DFT results

We ran HSE06 on KRb₃Li₄Te₄ (I4mm, #107) ((001) plane strained biaxially by -1.5%) and found that its calculated band-gap energy is 3.11 eV.

We ran HSE06 on ZnMgAsO₄F (C2/c, #15) and found that its density is 4.512 g cm⁻³, its mean NN distance is 1.818 Å, its lattice parameter a is 6.237 Å, its lattice constant b is 8.585 Å, its c lattice constant is 7.385 Å and its conventional unit cell angle β is 112.8 °.

We ran PBEsol on HfSiC₂ (P4̄m2, #115) and found that its lowest optical phonon frequency at Γ (imaginary shown as negative) is 211.1 cm-1.

We ran LDA on LiLuNiPb (F-43m) and found that its mh* (harmonic average over directions) is 0.229 m_e.

We ran PBEsol on HfMnPt2 (P4/mmm) and found that its electronic density of states near the Fermi level (within about 0.2 eV) is 0.533 states/eV per atom, its mean Fermi speed is 3.976 10⁵ m/s, its spin polarization ratio near the Fermi energy is -84.29 %, its isotropic shear modulus μ (Hill approximation) is 106.5 GPa, its Young's modulus (Voigt–Reuss–Hill average) is 275.1 GPa and its stiffness matrix element C11 is 313.2 GPa.

When GaLuO₃ (R3m, #160) is calculated with PBEsol, the mh* (harmonic average over directions) is 1.678 m_e.

When PdF3 (R-3c) is calculated with PET-OMat-S (machine-learned potential), the cell volume per atom is 13.8 A^3/atom. As measured, it has a volume of 12.78 Å³/atom (diffraction).

We ran HSE03 on TaCrIrNi (Pmmm, #47) and found that its electronic density of states near the Fermi level (within about 0.2 eV) is 0.460 states/eV per atom, its spin polarization ratio near the Fermi energy is -32.86 % and its maximum local spin moment is 2.780 μ_B.

We ran HSEsol on A15 Nb₃Au and found that its electronic density of states near the Fermi level (within about 0.2 eV) is 1.223 states/eV per atom, its Poisson's ratio (Hill) is 0.380, its longitudinal wave speed cL in a polycrystal is 4.930 km s⁻¹, its vt (polycrystal) is 2.172 km s⁻¹ and its elastic Debye temperature θD is 282.7 K. When it is measured, the Debye temperature is 280 K (A15, calorimetric).

When ZrScGa₄ (P6/mmm, #191) is calculated with WC, the electronic density of states near the Fermi level (within about 0.2 eV) is 0.294 states/eV per atom.

We ran PBEsol on Ca₂AsH (P4/nmm, #129) (constrained to the Ca₂SbH lattice) and found that its isotropic shear modulus μ (Hill approximation) is 22.13 GPa, its Young's modulus (Voigt–Reuss–Hill average) is 52.72 GPa, its stiffness matrix element C11 is 49.27 GPa, its stiffness matrix element C12 is 26.53 GPa and its stiffness matrix element C13 is 8.45 GPa.

We ran HSE06 on MnZnGa₄O₈ (F4̄3m, #216) ((111) plane strained biaxially by -1%) and found that its magnetization M is 0.36 μB per atom.

When V₄CrNi₃ (P4/mmm, #123) is calculated with PET-OMat-S (machine-learned potential), the formation energy from the elements is -0.05 eV atom⁻¹.

When orthorhombic tridymite (SiO₂) (C222₁, #20) ([100] axis strained uniaxially by +2%) is calculated with Tersoff (force field), the cell volume per atom is 15.9 A^3/atom. In experiments on unstrained SiO2 (C2221), the volume is 15.08 Å³/atom (diffraction).

We ran PET-MAD-S 1.6+D3(BJ) (machine-learned potential) on Cs₂ZnI₄ (P2₁/m, #11) and found that its cell volume per atom is 45.1 A^3/atom.

When In₄AlSb₅ (Cm, #8) is calculated with HSE06, the formation energy from the elements is -0.24 eV atom⁻¹.

We ran r2SCAN on Ga7N2P5 (I-4m2) (+0.75% uniaxial strain along [001]) and found that its average transverse strain is -0.228 %.

When Cs₂AgCuTe₂ (P6̄m2, #187) is calculated with HSE06, the cell volume per atom is 36.5 A^3/atom.

When Ti (R3̄m, #166) (uniaxial [11̄00] strain of +1.6%, laterally clamped) is calculated with r2SCAN, the mean NN distance is 2.878 Å, the shortest Ti nearest-neighbour distance is 2.878 Å and the largest Ti–ligand distance in the first coordination shell is 2.962 Å.

We ran PBEsol on AuCuIn₂Bi₄ (P3m1, #156) ((0001) plane strained biaxially by +1%) and found that its cell volume per atom is 27.0 A^3/atom.

We ran SOGGA on TaRuCoCu (Pmmm, #47) and found that its lowest optical phonon frequency at Γ (imaginary shown as negative) is 150.8 cm-1.

We ran vdW-DF-C09 on FeN₃O₃Br (P6₃mc, #186) (external pressure of 2 GPa) (remark: doubtful) and found that its mh* (harmonic average over directions) is 3.324 m_e.

We ran r2SCAN on Mo₃Pt₂ (P6₃/mmc, #194) and found that its electronic density of states near the Fermi level (within about 0.2 eV) is 1.165 states/eV per atom.

We ran HSE06 on Hg₃Cd₂S₅ (R3m, #160) and found that its calculated direct gap Eg,dir is 0.883 eV.